Calculated properties

1. MgBe2(PO4)2 (No. 81): HSE06 hybrid DFT volume per atom 11.0 Å³ per atom
2. BaMgO2 (No. 152): r2SCAN+rVV10 volume per atom 16.8 Å³ per atom
3. BiUO4 (No. 166): r2SCAN+U volume per atom 13.7 Å³ per atom
4. LaMgAs (No. 194): DFT (PBE) volume per atom 24.9 Å³ per atom
5. KHgIn (Pnma): r2SCAN meta-GGA volume per atom 30.7 Å³ per atom
6. Ti3CoOsCu (No. 156): r2SCAN meta-GGA volume per atom 14.2 Å³ per atom
7. BaCaPb (No. 62): r2SCAN meta-GGA volume per atom 38.9 Å³ per atom
8. SrGeO3 (Pm-3m): r2SCANh volume per atom 10.9 Å³ per atom; vs measured: SrGeO3 (C2/c): volume = 15.91 Å³/atom (293 K, diffraction)